Computed values

With optB88-vdW+U, we obtain for AuBi₃O₆ [P2/m, No. 10] (remark: doubtful) a hole conductivity effective mass (directional harmonic mean) of 1.401 m_0.

With vdW-DF2, we obtain for Ga6AlBN4As4 [P1] (+3% biaxial strain in the (001) plane) (remark: doubtful: this method may have relaxed the cell to another structure than the given one) an E(ε) − E(0) of 13.00 meV atom⁻¹ and an average in-plane stress (σxx + σyy)/2 (tensile > 0) of 2.172 GPa.

Calculations on NbTi2SSe5 [P3m1] (+3% biaxial strain in the (0001) plane) with hybrid DFT (HSE06) yield an electronic DOS in a window of about ±0.2 eV centered on the Fermi energy of 0.306 states/eV per atom.

With hybrid DFT (HSE06), we obtain for MoAl₄ [I4/m, No. 87] (remark: doubtful: the cell is unstable against strain in DFT) an elastic modulus C11 of 74.04 GPa, an elastic modulus C12 of 228.9 GPa, an elastic modulus C13 of 88.66 GPa, an elastic modulus C33 of 220.8 GPa and an elastic modulus C44 of 33.26 GPa.

With DFT-PBEsol, we obtain for RhCoHgAl [F4̄3m, No. 216] an electronic DOS in a window of about ±0.2 eV centered on the Fermi energy of 0.692 states/eV per atom, an average Fermi velocity of 3.143 10⁵ m/s, a DOS spin polarization near EF of -29.97 %, a shear modulus (VRH average) of 41.70 GPa, a Young's modulus E in the Hill approximation of 116.3 GPa and an elastic modulus C11 of 221.0 GPa.

Calculations on TlCdCrBr6 [P312] with CAM-B3LYP yield a magnetic moment per atom of 0.33 Bohr magnetons per atom.

With DFT (LDA), we obtain for La₂AsSe [P4/mmm, No. 123] an electronic DOS in a window of about ±0.4 eV centered on the Fermi energy of 0.435 states/eV per atom.

Calculations on Ba₃Ag₃AuIn₂ [Cm, No. 8] ((100) biaxial strain, ε = +0.5%) with DFT (r2SCAN) yield an electronic DOS in a window of about ±0.2 eV centered on the Fermi energy of 0.630 states/eV per atom, an E(ε) − E(0) of 0.175 meV atom⁻¹ and an average in-plane stress (σxx + σyy)/2 (tensile > 0) of 0.294 GPa.

Calculations on Ba₂GeS₃ [C2/c, No. 15] with SOGGA (remark: doubtful) yield a hole conductivity effective mass (directional harmonic mean) of 1.574 m_0.

With SOGGA, we obtain for AgZnInSe₃ [Cm, No. 8] a shear modulus (VRH average) of 17.64 GPa, a Young's modulus E in the Hill approximation of 48.09 GPa, a Poisson's ratio νH in the Hill approximation of 0.363, an isotropic aggregate VP of 3.781 km s⁻¹, an aggregate shear-wave velocity VS of 1.752 km s⁻¹ and a θD from elastic constants of 200.2 K.

Calculations on Ir₃Ag₄Cu [P2/m, No. 10] with DFT (r2SCAN) yield an electronic DOS in a window of about ±0.2 eV centered on the Fermi energy of 0.973 states/eV per atom.

With LDA (VWN), we obtain for FeNi [R3̄m, No. 166] a magnetic moment per atom of 1.46 Bohr magnetons per atom. Experimentally, Fe0.5Ni0.5 (alloy, Fm-3m) has a saturation moment per atom of 1.69 μB (experimental value quoted from Swartzendruber et al.).

Calculations on Co₂Cu₄Al [C2/m, No. 12] ((001) biaxial strain, ε = -3%) with PBEsol+DMFT yield a largest long-lived d-shell local moment in the paramagnetic state of 0.388 Bohr magnetons, a largest equal-time local magnetic moment of any d shell of 1.441 Bohr magnetons and a quasi-particle mass in units of the bare band mass of 1.536.

With r2SCAN0, we obtain for Ba₂CaTe₃ [P3̄m1, No. 164] a calculated bandgap of 3.09 eV.

With DFT (r2SCAN), we obtain for Nb4V2Mo3 [P-3m1] (-2% biaxial strain in the (0001) plane) a (0001) out-of-plane strain of 3.314 %.

With M05-2X, we obtain for Ba2LaRuO6 [P-1] a largest single-site spin moment (m_max) of 2.396 Bohr magnetons. Measurements on it find an ordered moment of 1.96 μB (powder, for Ru, neutron diffraction).

Calculations on Ti3NiS6 [R-3] (+1.6% biaxial strain in the (0001) plane) with BEEF-vdW yield an electronic DOS in a window of about ±0.2 eV centered on the Fermi energy of 0.404 states/eV per atom, an E(ε) − E(0) of 4.125 meV atom⁻¹ and an average in-plane stress (σxx + σyy)/2 (tensile > 0) of 2.531 GPa.

Calculations on CoAu₂SnIn [P3m1, No. 156] with DFT-PBEsol yield a mean atomic volume of 18.7 Å3/atom.

With hybrid DFT (HSE06), we obtain for Zn₃BeN₂O [P4/mmm, No. 123] a formation enthalpy of -0.41 eV/atom.

With rev-vdW-DF2, we obtain for ordered ZrSe₁.₆Te₀.₄ [P3m1, No. 156] ((0001) biaxial strain, ε = -3%) an electronic DOS in a window of about ±0.4 eV centered on the Fermi energy of 0.262 states/eV per atom, an E(ε) − E(0) of 16.49 meV atom⁻¹ and an average in-plane stress (σxx + σyy)/2 (tensile > 0) of -3.683 GPa.

Calculations on InSbSe2 [P4/mmm] with DFT-PBEsol (remark: doubtful: the cell is unstable against strain in DFT) yield an elastic modulus C11 of 65.98 GPa, an elastic modulus C12 of 72.74 GPa, an elastic modulus C13 of 46.08 GPa, an elastic modulus C33 of 96.89 GPa and an elastic modulus C44 of 7.51 GPa.

Calculations on Ni3GeTe2 [P63/mmc] with r2SCAN+D3(BJ) yield a formation enthalpy of -0.27 eV/atom.

Calculations on CH₃Cl [P2₁/c, No. 14] (at a pressure of 4 GPa) with MACE-MPA-0+D3(BJ) (machine-learned potential) yield a mean atomic volume of 10.4 Å3/atom.

Calculations on V₇Mn [I4/mmm, No. 139] with DFT (LDA) yield an electronic DOS in a window of about ±0.2 eV centered on the Fermi energy of 1.403 states/eV per atom.